Computed values

Lu₃AsS₂ (space group P3̄m1, #164); PET-OMat-S (machine-learned potential); bulk modulus 94 GPa
Al₂Tl₂OSe₃ (space group P3m1, #156); r²SCAN; volume 20.7 Å³ per atom
Zn3SSeTe (space group Imm2); GGA-PBEsol; theoretical smallest direct gap 1.052 eV
RhPt (space group R-3m); GGA-PBEsol; volume 14.3 Å³ per atom
FeCoNi (space group I4mm, #107); MACE-MPA-0 (machine-learned potential); bulk modulus 173 GPa [measured: FeCoNi (alloy, Fm-3m): bulk modulus = 177 GPa (from single-crystal sound velocities)]
AgCu₆In (space group P6̄m2, #187); GGA-PBEsol; resistivity at 300 K 4.3 μΩ cm
Mo2CrMn3 (space group R-3m); r²SCAN; lowest optical phonon at the zone centre (negative if imaginary) 135.7 cm⁻¹
KZrNO₅ (space group C2/c, #15); r²SCAN+D3(BJ)-ATM; mean electronic relative permittivity 3.733; long-wavelength refractive index (mean over directions) 1.932
Cs2VI3F (space group Immm), +3% uniaxial strain along [010]; HSE; theoretical band gap 2.83 eV
SrZnCu₂As₂ (space group P3̄m1, #164); PET-OMat-S (machine-learned potential) (remark: doubtful: the cell is unstable against strain in DFT); elastic constant C11 122.8 GPa; elastic constant C12 66.83 GPa; elastic constant C13 39.51 GPa; elastic constant C33 103.3 GPa; elastic constant C44 -108.2 GPa
Hf₃ZrO (space group Pm3̄m, #221); GGA-PBEsol; density of states within about 0.2 eV of the Fermi level 0.678 states/eV per atom; shear modulus (Hill average) 79.10 GPa; Young's modulus (Hill average) 200.9 GPa; elastic constant C11 225.9 GPa; elastic constant C12 105.6 GPa; elastic constant C44 94.98 GPa
V₆WO₁₂ (space group R3̄, #148); HSEsol (remark: doubtful); theoretical band gap 1.54 eV